Simulation summary

Within DFT-LDA, C4H12Br4FeAs (space group F-43m) (+3% shear strain between [001] and [110]) is found to have a net magnetic moment of 0.23 μB/atom. OsRuFe2P4 (space group Pm) was studied in r2SCAN meta-GGA (remark: doubtful), where its net magnetic moment equals 0.04 μB/atom. Ca2RhO4 (space group I4/mmm) was studied in DFT-LDA, where its net magnetic moment equals 0.00 μB/atom. SrReF6 (strontium rhenium fluoride) (space group R-3m) (on the lattice of BaReF6) was studied in DFT (PBEsol), where its net magnetic moment equals 0.38 μB/atom. Within HSE06+D3(BJ), NbVI6 (niobium vanadium iodide) (space group P-31m) (+1.5% uniaxial strain along [11-20]) is found to have a net magnetic moment of 0.25 μB/atom. Mn2Co3Ga intermetallic (space group Cmmm) was studied in DFT (PBEsol), where its net magnetic moment equals 1.34 μB/atom. Within OFR2, VC (space group P-6m2) is found to have a net magnetic moment of 0.37 μB/atom. Within HISS, FeNb2Se6 (iron niobium selenide) (space group C2/m) is found to have a net magnetic moment of 0.37 μB/atom. Within HSE06 hybrid DFT, Cs2MoI6 (cesium molybdenum iodide) (space group P-3m1) (on the lattice of Cs2UI6) is found to have a net magnetic moment of 0.22 μB/atom. Within DFT (PBEsol), Ba2MnSe4 (barium manganese selenide) (space group Fmmm) (-3% uniaxial strain along [100], other dimensions held) (remark: not the ground state) is found to have a net magnetic moment of 0.00 μB/atom. Cl2 O1 Pu2 S1 (space group P-4m2) was studied in r2SCAN meta-GGA, where its net magnetic moment equals 1.67 μB/atom. Within r2SCAN meta-GGA, As2 Ba1 Mn1 O2 Pb1 Zn2 (space group I4mm) is found to have a net magnetic moment of 0.54 μB/atom. Within HSE12, MnCu5Al (space group P4/mmm) (remark: not the ground state) is found to have a net magnetic moment of 0.00 μB/atom. Within r2SCAN meta-GGA, Ge1 In1 Mn2 (space group P4/mmm) is found to have a net magnetic moment of 1.36 μB/atom. Within r2SCAN meta-GGA, Fe3Co3Pt2 intermetallic (space group Fmmm) (-2.25% biaxial strain in the (010) plane) (remark: doubtful: it relaxed to a cell whose proportions differ from the given one's by over 8%) is found to have a net magnetic moment of 1.96 μB/atom. MnFe3PtNi3 intermetallic (space group Cm) (+3.6% shear strain between [010] and [001]) was studied in N12 (remark: not the ground state), where its net magnetic moment equals 1.44 μB/atom. Within HSEsol, Sr2NiWO6 (strontium nickel tungstate) (space group I4/m) (+2% uniaxial strain along [001]) is found to have a net magnetic moment of 0.20 μB/atom. Within DFT (PBEsol), TiMoNi4Ag2 intermetallic (space group P-4m2) is found to have a net magnetic moment of 0.43 μB/atom. Within r2SCAN meta-GGA, GdCoPbSi2 (gadolinium cobalt lead silicide) (space group Fmm2) is found to have a net magnetic moment of 1.39 μB/atom. Within SCAN, wolframite nickel tungstate (+4.5% uniaxial strain along [010]) is found to have a net magnetic moment of 0.33 μB/atom. Within SOGGA11, U2NiAgSn2 intermetallic (space group P-6m2) is found to have a net magnetic moment of 0.00 μB/atom. A15 iron was studied in WC, where its net magnetic moment equals 2.44 μB/atom. As measured, Fe (bcc, Im-3m) has a saturation moment per atom of 2.2 μB. Rb2Ag3CrO4 (rubidium silver chromium oxide) (space group Ibam) was studied in r2SCAN meta-GGA, where its net magnetic moment equals 0.19 μB/atom. Rb2MnI6 (space group Fm-3m) (on the lattice of K2MnI6) was studied in vdW-DF2, where its net magnetic moment equals 0.35 μB/atom.